First-principles data

FeCl2 (P42/mnm, no. 136), -2.4% biaxial strain in the (001) plane | DFT (PBE) (remark: not the ground state) | unit cell dimension a 5.803 Å | c lattice constant 3.659 Å | density 3.417 g/cm^3 | average nearest-neighbor distance 2.456 Å | d_min(Cl–first shell) 2.456 Å | largest Cl–ligand distance in the first coordination shell 2.465 Å [experimental value: unstrained FeCl2 (CdCl2 type, R-3m): density 3.22 g/cm³ (calculated from X-ray cell)]
Pb3Sn2S2Se3 (R-3m), +3% biaxial strain in the (10-10) plane | DFT (PBE) | unit cell dimension a 4.243 Å | c lattice constant 54.18 Å | density 6.664 g/cm^3 | average nearest-neighbor distance 3.015 Å | d_min(Sn–first shell) 2.920 Å | largest Sn–ligand distance in the first coordination shell 3.069 Å
SnHf3O8 (Amm2, no. 38), +1.5% uniaxial strain along [001] | DFT (PBE) | unit cell dimension a 3.566 Å | b-axis length 7.226 Å | c lattice constant 10.78 Å | density 9.351 g/cm^3 | average nearest-neighbor distance 2.045 Å | d_min(Sn–first shell) 2.045 Å
NbBa2ScO6 (P4/mmm, no. 123), +1.6% biaxial strain in the (001) plane | DFT (r2SCAN) | unit cell dimension a 4.182 Å | c lattice constant 8.227 Å | density 5.869 g/cm^3 | average nearest-neighbor distance 2.188 Å | d_min(Sc–first shell) 2.091 Å | largest Sc–ligand distance in the first coordination shell 2.187 Å
AlCd2Ca2As (P-6, no. 174) | DFT (PBEsol) | unit cell dimension a 7.435 Å | c lattice constant 8.676 Å | density 4.881 g/cm^3 | average nearest-neighbor distance 2.873 Å | d_min(Al–first shell) 2.730 Å | largest Al–ligand distance in the first coordination shell 3.144 Å
Pd3AlPb2I2 (Imm2) | rev-vdW-DF2 | unit cell dimension a 4.108 Å | b-axis length 4.463 Å | c lattice constant 23.01 Å | density 7.984 g/cm^3 | average nearest-neighbor distance 2.779 Å
ordered Ge1.5Si1.5N4 (P-6, no. 174), -1.5% biaxial strain in the (0001) plane | DFT (PBE) | unit cell dimension a 7.768 Å | c lattice constant 3.034 Å | density 4.338 g/cm^3 | average nearest-neighbor distance 1.763 Å | d_min(N–first shell) 1.727 Å | largest N–ligand distance in the first coordination shell 1.852 Å
ordered TiSnS3.5Se0.5 (P3m1, no. 156), +1.6% uniaxial strain along [1-100] | PBE+D3(BJ) | unit cell dimension a 3.580 Å | c lattice constant 23.07 Å | density 4.166 g/cm^3 | average Poisson strain -0.353 %
AgCu3InBi (P-6m2) | DFT (PBE) | unit cell dimension a 4.676 Å | c lattice constant 5.869 Å | density 9.300 g/cm^3 | average nearest-neighbor distance 2.656 Å
ZnMgGeSb2 (P-6m2, no. 187), at 1.5 GPa | DFT (r2SCAN) | unit cell dimension a 4.197 Å | c lattice constant 16.72 Å | density 5.284 g/cm^3 | average nearest-neighbor distance 2.633 Å | d_min(Zn–first shell) 2.452 Å | largest Zn–ligand distance in the first coordination shell 2.619 Å
MnP-type CrP (Pnma, no. 62), -0.75% biaxial strain in the (001) plane | DFT (PBEsol) | unit cell dimension a 5.240 Å | b-axis length 2.994 Å | c lattice constant 5.918 Å | density 5.934 g/cm^3 | average nearest-neighbor distance 2.277 Å | d_min(P–first shell) 2.277 Å [experimental value: CrP (Pnma): a = 5.366, b = 3.13, c = 5.94 Å (diffraction, on the paper's own axes); unstrained CrP (Pnma): density 5.49 g/cm³ (X-ray)]
PdNi3Ge4 (Pm), at 5 GPa | DFT (PBEsol) | unit cell dimension a 5.380 Å | b-axis length 3.429 Å | c lattice constant 5.801 Å | density 8.892 g/cm^3 | average nearest-neighbor distance 2.345 Å | d_min(Ni–first shell) 2.280 Å
Zn2MnBa (P4/mmm, no. 123), spins ferromagnetic | DFT (PBE) | unit cell dimension a 3.412 Å | c lattice constant 7.559 Å | density 6.096 g/cm^3 | average nearest-neighbor distance 2.832 Å
FeCsGe3O8 (C2, no. 5) | PBE+U | unit cell dimension a 10.45 Å | b-axis length 12.86 Å | c lattice constant 7.582 Å | conventional unit-cell parameter β 113.2 °
HfSnSe4, sheet | DFT (PBEsol) | unit cell dimension a 3.713 Å | b-axis length 6.636 Å | average nearest-neighbor distance 2.675 Å | thickness t measured between outermost atomic centres 3.178 Å
Cd2Ba3As4 (C2/m, no. 12), -2.4% uniaxial strain along [010] | DFT (PBE) | unit cell dimension a 17.36 Å | b-axis length 4.543 Å | c lattice constant 7.489 Å | density 5.681 g/cm^3 | average nearest-neighbor distance 2.913 Å | d_min(Cd–first shell) 2.751 Å [experimental value: Cd2Ba3As4 (C2/m): a = 17.089, b = 4.608, c = 7.304 Å (single crystal, 296 K, single-crystal X-ray diffraction, on the paper's own axes)]
Si2C3 (I-4m2, no. 119), -1.2% uniaxial strain along [001] | DFT (r2SCAN) | unit cell dimension a 2.981 Å | c lattice constant 21.06 Å | density 3.273 g/cm^3 | average nearest-neighbor distance 1.813 Å | d_min(Si–first shell) 1.848 Å | largest Si–ligand distance in the first coordination shell 1.853 Å
SrHfO3 (Cmcm) | DFT (PBEsol) | unit cell dimension a 8.093 Å | b-axis length 8.194 Å | c lattice constant 8.149 Å | density 7.721 g/cm^3 | average nearest-neighbor distance 2.174 Å | shortest Hf nearest-neighbor distance 2.071 Å [experimental value: SrHfO3 (orthorhombic perovskite, Pnma): density 7.6 g/cm³]
Ni9Fe3Nd2As7 (P-6, no. 174) | DFT (PBE) | unit cell dimension a 9.415 Å | c lattice constant 3.896 Å
NbTi5 (Pmm2, no. 25), -1% biaxial strain in the (001) plane | DFT (PBEsol) | unit cell dimension a 2.749 Å | b-axis length 4.515 Å | c lattice constant 7.970 Å | density 5.577 g/cm^3 | average nearest-neighbor distance 2.658 Å | d_min(Ti–first shell) 2.599 Å
Ga3PAs2 (Cc), +1.5% biaxial strain in the (010) plane | DFT (r2SCAN) | unit cell dimension a 6.950 Å | b-axis length 11.78 Å | c lattice constant 6.949 Å | density 4.829 g/cm^3 | average nearest-neighbor distance 2.407 Å | d_min(P–first shell) 2.378 Å
ZnSiO3 (Imm2), started as Imm2 | DFT (r2SCAN) | unit cell dimension a 2.743 Å | b-axis length 10.85 Å | c lattice constant 5.851 Å | density 5.399 g/cm^3 | average nearest-neighbor distance 1.827 Å | shortest Zn nearest-neighbor distance 1.983 Å [experimental value: ZnSiO3 (amorphous): density 3.86 g/cm³ (glass)]
Ge2Ga2Te5 (P-3m1, no. 164) | rev-vdW-DF2 | unit cell dimension a 4.121 Å | c lattice constant 16.62 Å | density 6.268 g/cm^3 | average nearest-neighbor distance 2.841 Å
ordered CaZr0.5Ti0.5O3 (P4/mmm, no. 123) | DFT (PBE) | unit cell dimension a 4.033 Å | c lattice constant 7.998 Å | density 4.024 g/cm^3 | average nearest-neighbor distance 2.125 Å
InScAl2O6 (P21/c), +1% biaxial strain in the (001) plane | DFT (PBE) | unit cell dimension a 8.596 Å | b-axis length 5.188 Å | c lattice constant 5.132 Å | density 4.503 g/cm^3 | average nearest-neighbor distance 1.853 Å | d_min(O–first shell) 1.783 Å
Co6WTa (P-6m2, no. 187), spins ferromagnetic | DFT (PBE) | unit cell dimension a 5.141 Å | c lattice constant 4.132 Å | density 12.61 g/cm^3 | average nearest-neighbor distance 2.495 Å
ordered ZrGe0.5Si0.5O4 (R3m, no. 160), at 3 GPa | DFT (PBE) | unit cell dimension a 5.891 Å | c lattice constant 28.98 Å | density 2.352 g/cm^3 | average nearest-neighbor distance 1.719 Å | d_min(Si–first shell) 1.622 Å | largest Si–ligand distance in the first coordination shell 1.628 Å
Al2Ga2N3Sb (Pm, no. 6), -1.5% biaxial strain in the (001) plane | DFT (r2SCAN) | unit cell dimension a 4.459 Å | b-axis length 3.143 Å | c lattice constant 8.314 Å | density 5.093 g/cm^3 | average nearest-neighbor distance 1.991 Å | d_min(N–first shell) 1.806 Å
ZnC2Se2 (Pc, no. 7), -1.2% biaxial strain in the (010) plane | DFT (PBEsol) | unit cell dimension a 5.168 Å | b-axis length 4.444 Å | c lattice constant 6.759 Å | density 5.540 g/cm^3 | average nearest-neighbor distance 1.814 Å | d_min(Zn–first shell) 2.130 Å
WN (P63/mmc, no. 194), +2.25% uniaxial strain along [1-100] | DFT (PBE) | unit cell dimension a 2.899 Å | c lattice constant 11.54 Å | density 15.87 g/cm^3 | average nearest-neighbor distance 2.177 Å | d_min(W–first shell) 2.157 Å | largest W–ligand distance in the first coordination shell 2.244 Å [experimental value: unstrained WN (hexagonal, P-6m2): density 15940 kg/m³]
GaIn5Sb6 (C2/m, no. 12), at 1 GPa | DFT (r2SCAN) | unit cell dimension a 13.25 Å | b-axis length 6.036 Å | c lattice constant 8.577 Å | density 7.035 g/cm^3 | average nearest-neighbor distance 2.946 Å | d_min(Sb–first shell) 2.866 Å
SnInO3Br (Pmmm, no. 47), +0.8% biaxial strain in the (001) plane | DFT (PBEsol) | unit cell dimension a 3.625 Å | b-axis length 4.033 Å | c lattice constant 6.579 Å | density 6.239 g/cm^3 | average nearest-neighbor distance 2.124 Å | d_min(In–first shell) 2.000 Å